DFT results

At the r²SCAN level, rhombohedral Hf₂N₂Zr in #166 shows a resistivity from phonons at 300 K (in the basal plane) of 43.43 μΩ cm, a resistivity from phonons at 300 K (along c) of 22.07 μΩ cm, an electron-phonon coupling constant λ of 0.340 and an electrons' mean free path at 300 K of 6.640 nm.

According to LDA, MgCa4O5 in I4/m (remark: doubtful) has a mean electron mass of 0.61 electron masses.

According to r²SCAN, monoclinic Ba₂CaWO₆ (barium calcium tungstate) in #12 ([001] axis strained uniaxially by -1%) has a lattice constant a of 10.26 Å, a lattice constant b of 5.956 Å, a lattice constant c of 5.903 Å, a density of 6.683 g/cm³, a mean distance to the nearest neighbour of 2.127 Å and a shortest distance from Ba to its first shell of neighbours of 2.759 Å.

According to r2SCAN+rVV10, orthorhombic AlNPSb in #17 has a density of states within about 0.2 eV of the Fermi level of 0.126 states/eV per atom.

According to HSE06, monoclinic Al₂La₂S₃Se in #6 has a density of 4.758 g/cm³, a mean distance to the nearest neighbour of 2.587 Å, a lattice constant a of 5.809 Å, a lattice constant b of 4.021 Å, a lattice constant c of 7.575 Å and a β of the conventional cell of 90.06 °.

At the r2SCAN+D3(BJ) level, trigonal In₄N₃P in #156 shows a volume of 18 Å³ per atom.

According to LDA, orthorhombic AlIn₃N₂P₂ in #35 has a volume of 18 Å³ per atom.

At the HSE06 level, monoclinic GaIn₂N₃ in #6 shows a calculated band gap of 1.0 eV.

According to PBEsol, tetragonal Fe₆GeSn in #123 has a transverse speed of sound in a polycrystal of 2.722 km/s and an elastic Debye temperature of 394.7 K.

According to r2SCAN+D3(BJ), orthorhombic AsN₂NbTa₂ in #38 has an energy of formation of -0.9 eV per atom.

According to PBEsol, WC-type hafnium monosulfide (under biaxial strain of +2.4% in the (11-20) plane) has a density of states within about 0.2 eV of the Fermi level of 0.052 states/eV per atom, an energy relative to the unstrained cell of 17.67 meV/atom and a mean in-plane stress, positive in tension of 7.095 GPa.

According to LDA, monoclinic N₃Nb₂V₄ in #5 has a volume of 11 Å³ per atom.

According to PET-OMAD-S (machine-learned potential), cubic Al₂PtRh in #225 (remark: doubtful: the cell is unstable against strain in DFT) has an elastic constant C11 of 114.5 GPa, an elastic constant C12 of 230.8 GPa and an elastic constant C44 of 100.8 GPa.

At the r2SCAN+D3(BJ) level, monoclinic SrO₄ (strontium superoxide) in #10 shows a calculated band gap of 0.0 eV.

At the rev-vdW-DF2 level, rhombohedral Br₆InNa₂Sb in #146 shows a mean electron mass of 0.92 electron masses.

At the r2SCAN-L level, HgTe in F-43m shows a volume of 36 Å³ per atom. Experiment gives it a volume of 33.70 Å³/atom (diffraction).

According to BEEF-vdW, cubic double perovskite strontium aluminum tantalate ([001] axis strained uniaxially by +2.4%) has a lowest optical phonon at the zone centre (negative if imaginary) of -50.94 cm⁻¹.

At the r2SCAN+rVV10 level, trigonal InS₃Sn in #162 shows a calculated band gap of 0.6 eV.

According to LDA, Al2S2ClBr in Cm (-1.2% biaxial strain in the (010) plane) has a calculated smallest direct gap of 3.111 eV.

At the r²SCAN level, cristobalite-type BAsO4 in I-4 (+2.4% biaxial strain in the (110) plane) shows a lowest optical phonon at the zone centre (negative if imaginary) of 197.8 cm⁻¹, a mean lattice thermal conductivity at 300 K of 40.58 W/(m K), a lattice thermal conductivity across the c axis at 300 K of 41.52 W/(m K), a lattice thermal conductivity along the c axis at 300 K of 38.70 W/(m K) and a mean lattice thermal conductivity at 300 K with a single isotope of each element of 40.69 W/(m K).

According to HSE12, monoclinic CrMnS₆Ta in #8 has a calculated band gap of 0.6 eV.

At the r²SCAN level, tetragonal AgBaGe₂Zn in #119 shows a volume of 22 Å³ per atom.

At the optB88-vdW level, tetragonal RhTi₂ in #139 (under biaxial strain of +1% in the (100) plane) shows a lowest optical phonon at the zone centre (negative if imaginary) of 158.4 cm⁻¹.

According to HSE06, tetragonal CN₂Ti₄ in #119 has a density of states within about 0.2 eV of the Fermi level of 0.512 states/eV per atom.

According to PBEsol, trigonal CNTa₂V₂ in #156 has an elastic constant C33 of 467.8 GPa, an elastic constant C44 of 102.0 GPa, a Drude plasma energy (mean over directions) of 4.168 eV, a Drude plasma energy (in the basal plane) of 4.072 eV, a Drude plasma energy (along c) of 4.353 eV and a resistivity times mean free path, ρλ (mean over directions) of 12.36 10⁻¹⁶ Ω m².

According to r²SCAN, trigonal BeS₃Zn₂ in #156 (under 1 GPa pressure) (remark: without LO-TO splitting) has a top optical phonon of 595 cm⁻¹.

At the AFQMC level, hexagonal BaCFO₃Rb in #187 shows a cohesive energy of 5.319 eV/atom.

According to vdW-DF-C09, tetragonal Ge₂Pb in #141 (remark: doubtful: it includes the strain energy of another functional's geometry) has an energy of formation of 0.3 eV per atom.

At the HSE06+BSE level, RbBrF2 in R-3m shows a binding energy of the lowest direct exciton of 3.774 eV and an energy of the lowest bright exciton of 3.233 eV.

According to PBEsol, rhombohedral CaPt₆Sr₃Zn₂ in #160 has a bulk modulus of 115 GPa.

According to r²SCAN, tetragonal Cu₅Ni in #123 has an energy of formation of 0.0 eV per atom.

According to PET-OMat-S (machine-learned potential), ScGaAl3N5 in Imm2 has a bulk modulus of 172 GPa.